Calculated properties

At the GW (G₀W₀@LDA) level, MgO [Fm-3m] (+1% uniaxial strain along [111]) shows a calculated band gap of 7.4 eV. As measured, unstrained MgO (Fm-3m) has a band gap of 7.7 eV (direct, optical).
At the PBEsol level, HfSi2C3 [#156] shows a formation energy of 0.2 eV per atom.
According to PBEsol+U, HfZrGeO6 [P3m1] has a hole mass (harmonic mean over directions) of 0.965 m_e.
At the PBE level, Ag2Ta2P3Cl3 [#38] shows a volume of 20 Å³ per atom.
At the r2SCAN level, CuAl3 [P4/mmm] shows a density of states within about 0.2 eV of the Fermi level of 0.279 states/eV per atom and an energy relative to the Cmmm structure of -54.29 meV/atom.
According to PW91, Na4TiP2O9 [#67] has a calculated band gap of 2.9 eV.
At the PET-OMat-S (machine-learned potential) level, V2PdNiSi2 [#160] shows a volume of 15 Å³ per atom.
At the PBE+D3 level, LiHAs2O6 [#155] shows an electron effective mass of 0.16 electron masses.
At the SevenNet-0 (machine-learned potential) level, cubic PbZrO3 (started as Pmmm) shows a formation energy of -2.4 eV per atom.
According to r2SCAN, ordered Hf0.5Zr0.5N [#123] (on the lattice of HfTiN2) has a density of states within about 0.2 eV of the Fermi level of 0.270 states/eV per atom and a mean Fermi velocity of 11.20 10⁵ m/s.
At the PBEsol level, In2GaP3 [Imm2] (-2.4% uniaxial strain along [001]) shows a calculated band gap of 0.8 eV.
According to PBEsol, Sr2HfSnO6 [Fm-3m] has a volume of 14 Å³ per atom.
According to PBEsol, MnSnNP [#156] has a density of states within about 0.2 eV of the Fermi level of 0.510 states/eV per atom, a mean Fermi velocity of 3.079 10⁵ m/s, a spin polarisation near the Fermi level of -25.81 % and a largest spin moment on one atom of 1.999 μB.
At the PBE+D3 level, 3R-GaSe shows a calculated band gap of 0.7 eV. In the lab, it shows a band gap of 2.0 eV.
At the PBEsol level, HfZr2N3 [Cmcm] shows a volume of 12 Å³ per atom.
According to PBE, TiNbN2 [P4/mmm] (+1.6% uniaxial strain along [001]) has an energy relative to the unstrained cell of 4.169 meV/atom and a uniaxial stress, positive in tension of 8.163 GPa.
At the PBE level, Mg2TiB6 [#65] shows a density of states within about 0.2 eV of the Fermi level of 0.222 states/eV per atom.
According to GW (G₀W₀@PBE), hexagonal diamond (C) has a calculated band gap of 4.5 eV. In the lab, C (diamond, Fd-3m) shows a band gap of 5.5 eV (bulk).
At the PBEsol level, LiZnPS4 [#82] shows an electron effective mass of 1.29 electron masses.
At the PBEsol level, Nb4VN5 [#187] (-1% biaxial strain in the (0001) plane) shows a volume of 10 Å³ per atom.
At the PBEsol level, MnFe2Ni9 [#65] (at 6 GPa) shows a longest distance from Mn to its first shell of neighbours of 2.471 Å and a change in volume of -2.573 %.
At the PBEsol level, Cu3AgI4 [P-43m] shows a formation energy of -0.3 eV per atom.
According to PBE, InGaO3 [#8] (+3% biaxial strain in the (100) plane) has a longest distance from Ga to its first shell of neighbours of 2.189 Å and a strain normal to the (100) plane of -4.396 %.
At the PBEsol level, MgSnN2 [#156] shows a volume of 14 Å³ per atom.